BaMgZn (space group Pnma) by PBE => bulk modulus 20 GPa
TaHfSi3Cl (space group Cmcm) by r²SCAN+rVV10 => ΔEf -0.63 eV per atom
AlBe2Pt5Sc2 (space group P4/mbm) by r²SCAN => ΔEf -1.12 eV per atom
NiMn2Cr2O8 (space group P-1) by r²SCAN => atomic volume 9.6 Å³/atom
TiTaC2 (space group R-3m) by PBE => ρ 9.80 g/cm^3, ΔE vs. competing phases -58 meV/atom, cohesive energy per atom 8.06 eV per atom, total density of states (TDOS) at EF 0.30 per eV per atom
MgSeO3·6H2O (space group R3) by r²SCAN+rVV10 => atomic volume 8.3 Å³/atom
Ba2P2S6 (space group P21/c) by HSE06 => theoretical band gap Eg 4.30 eV [experimental value: band gap 4.3 eV (powder, 295 K, UV-vis diffuse reflectance)]
Be2Cu4La (space group I4/mmm) by r²SCAN => ρ 7.02 g/cm^3, ΔE vs. competing phases 146 meV/atom, cohesive energy per atom 3.89 eV per atom, total density of states (TDOS) at EF 0.38 per eV per atom
CoCu2O4 (space group R3m) by r²SCAN+U => ρ 6.02 g/cm^3, ΔE vs. competing phases 51 meV/atom, total density of states (TDOS) at EF 0.25 per eV per atom
OsKCs2O6 (space group Fmm2) by HSE06 => theoretical band gap Eg 2.73 eV
Mo4O9 (space group P3m1) by HSE06 => theoretical minimum direct energy gap 2.17 eV
Al7CrO14H4 (space group P1) by r²SCAN+U => ΔEf -2.76 eV per atom
L10 MnPd (space group P4/mmm) by r²SCAN => ΔEf -0.55 eV per atom
Sn3Cs4Br12 (space group P4/m) by r²SCAN+rVV10 => ΔEf -1.37 eV per atom
orthorhombic antimony(III) selenide by r²SCAN+rVV10 => ρ 5.74 g/cm^3, ΔE vs. competing phases -51 meV/atom, cohesive energy per atom 3.03 eV per atom [experimental value: density 5.84 g/cm³ (orthorhombic), cohesive energy 2.82 eV per atom (heats of formation)]
Mg5Pb2Se7 (space group R-3m) by r²SCAN+rVV10 => Debye-averaged speed of sound 2.87 km/s, maximum sound velocity over all directions 4.70 km/s, minimum sound velocity over all directions 2.39 km/s, characteristic acoustic impedance of the polycrystalline material 25.5 MRayl, κ_min (Cahill, 300 K) 0.63 W m-1 K-1